Computed values

Crystal & Symmetry & System & observed & Method & Result \\
\hline
GaN$_2$Sc & P3m1 & under 6 GPa & - & DFT (LDA) & average electron effective mass 0.23 m_e \\
AuSbS2 & Pnma & - & - & rev-vdW-DF2 & theoretical bandgap energy 0.67 eV \\
Ge$_4$Ni$_3$ & R-3m & - & - & DFT-PBEsol & E$_{form}$ -0.28 eV per atom \\
Pb$_4$S$_3$Se$_3$Sn$_2$ & Cm & - & - & DFT-PBEsol & cell volume per atom 26.4 Å³ per atom \\
AlTaZr & P6$_3$/mmc & - & - & EAM (force field) & cell volume per atom 20.1 Å³ per atom \\
ZnV2O4 & I41/amd & - & ordered moment 0.65 μB (for V, 1.8 K, neutron powder diffraction) & DFT-r2SCAN & average DOS within approximately ±0.4 eV of the Fermi level 0.464 states/eV per atom; maximum local spin moment 1.683 μ_B \\
O$_4$SnZr & P-42$_1$m & - & - & LAK & theoretical bandgap energy 3.75 eV \\
anti-CdI2-type CTa$_2$ & - & (10-10)-plane biaxial strain: -3% & - & DFT-HSE06 & average DOS within approximately ±0.2 eV of the Fermi level 0.165 states/eV per atom \\